Calculated properties

crystal  symmetry  case  theory  remark  result  experiment
tetragonal Cu6PbO5  I4mm  -  MACE-MPA-0 (machine-learned potential)  without LO-TO splitting  top optical phonon 442 cm⁻¹  -
YTiS3  Pm-3m  -  PET-OMat-S (machine-learned potential)  -  bulk modulus 93 GPa  -
tetragonal Ca2MnSi2O7  P-421m  -  PBE+U  -  calculated gap between filled and empty bands at the mesh's k-points, which can be wider than the band gap (0 if under 0.1 eV) 3.46 eV  -
tsumoite (BiTe)  -  -  GFN1-xTB (tight binding)  -  shear modulus (Hill average) 27.05 GPa; Young's modulus (Hill average) 72.16 GPa; elastic constant C11 110.1 GPa; elastic constant C12 37.76 GPa; elastic constant C13 66.65 GPa; elastic constant C33 91.29 GPa  -
orthorhombic CaCo2Ga3  Cmcm  -  DFT-PBE  -  lattice constant a 9.724 Å; lattice constant b 7.727 Å; lattice constant c 5.281 Å  -
SnBiSbTe4  -  free-standing 2D crystal, -1.5% in-plane biaxial strain  DFT-PBE  -  ionization potential 4.9 eV  -
hexagonal ordered Ta0.5Nb0.5N  P-6m2  pressurized to 6 GPa  revPBE  -  density of states at the Fermi level 0.179 states/eV per atom; mean Fermi velocity 4.750 10⁵ m/s  -
monoclinic NaCrO2  C2/m  -4.5% (001) biaxial strain  DFT-PBEsol  -  hole mass (harmonic mean over directions) 2.156 m_e; largest spin moment on one atom 2.572 μB; energy relative to the unstrained cell 40.87 meV/atom; mean in-plane stress, positive in tension -14.93 GPa  -
rhombohedral Ni2PBr  R3m  with the lattice vectors of Cu2PBr  DFT-PBE  -  mean distance to the nearest neighbour 2.245 Å; mean distance from the Ni site to its first shell of neighbours 2.341 Å  -
orthorhombic Li2Ta2P3Cl3  Amm2  -  DFT-PBEsol  -  volume 18 Å³ per atom  -
tetragonal ordered ZnS0.6Se0.4  I-4m2  -  DFT-r2SCAN  -  volume 21 Å³ per atom  -
hexagonal Fe7Sn4  P-6m2  -  DFT-PBE  -  net moment 1.4 μB per atom  -
orthorhombic Zr2Ni2ZnGe  Amm2  uniaxial strain ∥ [010]: +1%  DFT-PBE  -  longest distance from Zr to its first shell of neighbours 3.352 Å; mean transverse strain -0.263 %  -
L10 FePt  P4/mmm  -  DFT-PBEsol  -  lowest optical phonon at the zone centre (negative if imaginary) 167.3 cm⁻¹  -
monoclinic Ag2CO3  -  uniaxial strain ∥ [010]: -1.6%  DFT-PBEsol  -  mean electron mass 0.82 electron masses  -
monoclinic Sc2AlN3  C2/m  -  PET-OMat-S (machine-learned potential)  -  lowest optical phonon at the zone centre (negative if imaginary) 105.7 cm⁻¹  -
orthorhombic ordered In0.6Al0.4As0.4Sb0.6  Imm2  -2.25% biaxial (001) strain at constant perpendicular cell length  DFT-PBE  -  energy relative to the unstrained cell 10.78 meV/atom; mean in-plane stress, positive in tension -2.612 GPa  -
monoclinic ordered K0.5Na0.5H2N  Pm  pressurized to 4.5 GPa  DFT (LDA)  doubtful: the cell isn't fully relaxed  volume 9 Å³ per atom  -
CuI  -  free-standing 2D crystal, uniaxial ΔL/L0 = -3% along the in-plane direction orthogonal to a shortest lattice vector  PET-OMat-S (machine-learned potential)  -  energy relative to the unstrained cell 3.955 meV/atom; uniaxial stress, positive in tension -1.021 N/m  -
LiBiSe3  R-3c  -  PET-OMAD-S (machine-learned potential)  -  volume 24 Å³ per atom  -
orthorhombic ordered Sn2.25Si0.75O4  C222  -1.5% (001) biaxial strain  DFT-r2SCAN  -  longest distance from Si to its first shell of neighbours 1.878 Å; strain normal to the (001) plane 0.577 %  -
cubic In  Fm-3m  -  DFT (LDA)  -  density of states within about 0.2 eV of the Fermi level 0.411 states/eV per atom; mean Fermi velocity 15.34 10⁵ m/s; elastic constant C11 46.96 GPa; elastic constant C12 49.44 GPa; elastic constant C44 9.90 GPa  -
SiO2  I41/amd  -  DFT-PBEsol  without LO-TO splitting  top optical phonon 923 cm⁻¹  SiO2 (P42/mnm): highest zone-centre phonon 966.2 cm⁻¹ (Raman)
cubic IrAl  Pm-3m  with the lattice vectors of NiAl  DFT (LDA)  -  density of states within about 0.2 eV of the Fermi level 0.205 states/eV per atom; mean Fermi velocity 5.448 10⁵ m/s  -